1. zirconium titanium platinum sulfide (Zr₂TiPtS₈) (No. 10): HSE06+D3 V/N 21.1 Å3/atom
2. TaNb2Mo3 (P4/mmm): DFT-PBEsol V/N 16.3 Å3/atom
3. Cs2ThI4Br2 (I4/mmm): DFT-PBEsol V/N 44.1 Å3/atom
4. titanium aluminum nitride (Ti₃AlN) (No. 166): DFT-r2SCAN V/N 14.0 Å3/atom
5. Ga2Al3N5 (Imm2): DFT-PBEsol V/N 10.8 Å3/atom
6. rock-salt magnesium oxide: mBEEF V/N 9.2 Å3/atom; vs experiment: volume 9.35 Å³/atom (300 K, diffraction)
7. strontium hafnium oxide (Sr₄Hf₄O₁₁) (No. 25): DFT-r2SCAN V/N 14.4 Å3/atom
8. tantalum nickel silicide (TaNiSi) (No. 62): r2SCAN+SOC V/N 13.2 Å3/atom
9. HfTiS₂Se₂ (No. 6): HSE06+D3 V/N 22.5 Å3/atom
10. B19 TiAu (Pmma): EAM (force field) V/N 17.9 Å3/atom; vs experiment: TiAu (Pm-3m): volume 17.23 Å³/atom (diffraction)
11. FeSi₄P₄ (No. 1): DFT-PBEsol V/N 15.6 Å3/atom
12. Sc6AlGaO2 (Fmmm): HSE03 V/N 17.0 Å3/atom
13. BaSrCdPBi (No. 36): PET-OMat-S (machine-learned potential) V/N 33.4 Å3/atom
14. Pb3SnS3Se (R3m): DFT-PBEsol V/N 25.8 Å3/atom
15. Mg-Zr-Sn compound MgZr₂Sn (No. 139): DFT-PBEsol V/N 21.0 Å3/atom
16. tungsten ruthenium nickel silicide (WRuNi₂Si₅) (No. 5): SevenNet-l3i5 (machine-learned potential) (remark: doubtful: it relaxed to a cell whose proportions differ from the given one's by over 8%) V/N 14.3 Å3/atom
17. NaSnF₂Br (No. 11): DFT-PBEsol V/N 20.4 Å3/atom
18. vanadium carbide (V₃C₂) (No. 127): LAK V/N 9.5 Å3/atom
19. Ba2HgSb2 (Cmc21): DFT-r2SCAN V/N 38.3 Å3/atom
20. hafnium scandium arsenide (HfScAs) (No. 25): MS-B86bl V/N 19.4 Å3/atom
21. barium hafnium zirconium oxide (Ba₆HfZr₃O₁₄) (No. 38): DFT-r2SCAN V/N 16.0 Å3/atom
22. Mg-V-Ru compound MgV₅Ru₆ (No. 71): MACE-MPA-0 (machine-learned potential) V/N 13.7 Å3/atom
23. In₃Ga₃P₂As₄ (No. 6): r2SCAN+D4 V/N 24.3 Å3/atom
24. PtPd3 (P-6m2): SevenNet-0 (machine-learned potential) V/N 15.5 Å3/atom
25. Zr4Au2ZnHg (Cmmm): PET-OMAD-S (machine-learned potential) V/N 19.0 Å3/atom
26. Au5Ag2In3 (C2/c): DFT-r2SCAN V/N 19.5 Å3/atom
27. Ti-Ag-Al compound TiAg₂Al (No. 225): DFT-HSE06 V/N 16.5 Å3/atom
28. Fr2NbBr6 (Fm-3m): r2SCAN+SOC V/N 36.9 Å3/atom
29. iridium palladium germanide (IrPdGe₂) (No. 31): r2SCAN+SOC V/N 15.8 Å3/atom
30. RbK2P (Fm-3m): r2SCAN+SOC V/N 31.8 Å3/atom
31. zirconium osmium arsenide (ZrOsAs) (No. 189): PET-OMAD-S (machine-learned potential) V/N 16.3 Å3/atom
32. Ba-Au-Sn compound BaAuSn (No. 194): MACE-MPA-0 (machine-learned potential) V/N 32.8 Å3/atom